Simulation summary

When InAl2As3 (P3m1) is calculated with hybrid DFT (HSE06), the calculated smallest valence-to-conduction band gap at the same k-point is 1.579 eV.
We ran DFT (PBEsol) on β-silicon nitride (uniaxial ε_[0001] = +1%, ε⊥ = 0) and found that its calculated smallest valence-to-conduction band gap at the same k-point is 4.214 eV. As measured, unstrained Si3N4 (c (cubic), Fd-3m) has a band gap of 4.8 eV.
We ran GW (G0W0@LDA) on MgO2 (R-3m) and found that its calculated smallest valence-to-conduction band gap at the same k-point is 5.207 eV. As measured, MgO2 (Pa-3) has an optical gap of 4.41 eV (nanostructure, UV-Vis absorption).
When LiBiSeTe (Pmn21) is calculated with GW (G0W0@PBE), the calculated smallest valence-to-conduction band gap at the same k-point is 1.395 eV.
When Ge2SSe (#166) (P = 2 GPa) is calculated with GW (G0W0@PBE) (remark: doubtful: the gap is so narrow that the bands may be crossed or inverted), the calculated smallest valence-to-conduction band gap at the same k-point is 0.051 eV. When Ge2SSe (alloy, Pnma) at ambient pressure is measured, the smallest direct gap is 1.38 eV (polarised absorption and photoreflectance).
We ran SCAN on ScGe2SbTe5 (#156) (P = 0.5 GPa) and found that its calculated smallest valence-to-conduction band gap at the same k-point is 0.324 eV.
When Pb2SnTiO6 (#99) is calculated with GW (G0W0@PBE), the calculated smallest valence-to-conduction band gap at the same k-point is 3.357 eV.
We ran PBE0@PBE on HfGeSi2O8 (#119) (under biaxial strain of +1.6% in the (001) plane, other dimensions fixed) and found that its calculated smallest valence-to-conduction band gap at the same k-point is 3.307 eV.
When KAg3Se2 (#12) ((010) biaxial strain, ε = -1.5%) is calculated with DFT (PBE) (remark: doubtful: the gap is so narrow that the bands may be crossed or inverted), the calculated smallest valence-to-conduction band gap at the same k-point is 0.071 eV.
When wurtzite aluminum nitride is calculated with RPBE, the calculated smallest valence-to-conduction band gap at the same k-point is 4.154 eV. Experiment gives AlN (P63mc) a band gap of 6.2 eV (wurtzite, 298 K).
We ran vdW-DF-cx on WMoS2Se2 (#156) ([11-20] axis strained uniaxially by +1%) (remark: doubtful: the gap is so narrow that the bands may be crossed or inverted) and found that its calculated smallest valence-to-conduction band gap at the same k-point is 0.768 eV. In the lab, WMoS2Se2 (alloy, P63/mmc) shows an optical gap of 1.74 eV (nanostructure, UV-Vis absorbance).
When In2GaAlO6 (#8) is calculated with HSE06@PBE, the calculated smallest valence-to-conduction band gap at the same k-point is 3.276 eV.
We ran mBJ on Hf3SnO8 (#215) and found that its calculated smallest valence-to-conduction band gap at the same k-point is 5.660 eV.
When InScO3 (#194) is calculated with r2SCAN+rVV10, the calculated smallest valence-to-conduction band gap at the same k-point is 2.685 eV.
We ran DFT (PBE) on SnGeSeTe (#99) ([100] axis strained uniaxially by +1.5%) (remark: doubtful: the gap is so narrow that the bands may be crossed or inverted) and found that its calculated smallest valence-to-conduction band gap at the same k-point is 0.236 eV.
We ran mBJ on Pb3Ti2SnO9 (#8) (uniaxial ε_[001] = -3%, ε⊥ = 0) and found that its calculated smallest valence-to-conduction band gap at the same k-point is 2.934 eV.